First-principles data

When NbSiC2 (P63mc, no. 186) is calculated with DFT-LDA (remark: without LO-TO splitting), the highest optical phonon frequency at Γ is 718 cm-1. We ran MACE-MPA-0 (machine-learned potential) on CdSnO3 (C2/m, no. 12) (remark: without LO-TO splitting) and found that its highest optical phonon frequency at Γ is 670 cm-1. We ran PET-OMat-S (machine-learned potential) on L12 PtCu3 (with the lattice vectors of PtNi3) (remark: without LO-TO splitting) and found that its highest optical phonon frequency at Γ is 255 cm-1. We ran WC on AsCuS2 (P3m1) (remark: without LO-TO splitting) and found that its highest optical phonon frequency at Γ is 358 cm-1. When ordered In0.25Ga0.25Al0.5P (P3m1, no. 156) (ε_biax = +3% in the (0001) plane) is calculated with GFN1-xTB (tight binding) (remark: without LO-TO splitting), the highest optical phonon frequency at Γ is 386 cm-1. We ran PET-OMat-S (machine-learned potential) on InGa4Bi5 (R3m) (remark: without LO-TO splitting) and found that its highest optical phonon frequency at Γ is 170 cm-1. When tetragonal Cu2S is calculated with r²SCAN (remark: without LO-TO splitting), the highest optical phonon frequency at Γ is 324 cm-1. When Ta2VN3 (P3, no. 143) is calculated with MACE-MPA-0 (machine-learned potential) (remark: without LO-TO splitting), the highest optical phonon frequency at Γ is 576 cm-1. We ran rigid-ion Morse (force field) on cuprite Cu2O (+1% uniaxial strain parallel to [111]) (remark: without LO-TO splitting) and found that its highest optical phonon frequency at Γ is 705 cm-1. In the lab, unstrained Cu2O (cuprite, Pn-3m) shows a highest zone-centre phonon of 605 cm⁻¹ (single crystal, infrared reflectance with Kramers-Kronig transformation). We ran GGA-PBEsol on matlockite-type SrFCl ((001)-plane biaxial strain: +2.4%, cell clamped out of plane) (remark: without LO-TO splitting) and found that its highest optical phonon frequency at Γ is 294 cm-1. We ran SevenNet-0 (machine-learned potential) on TiTaAl2 (Pmmm) (at 1.5 GPa) (remark: without LO-TO splitting) and found that its highest optical phonon frequency at Γ is 305 cm-1. We ran PET-OMat-S (machine-learned potential) on TaCoCu (Cmcm, no. 63) (remark: without LO-TO splitting) and found that its highest optical phonon frequency at Γ is 371 cm-1.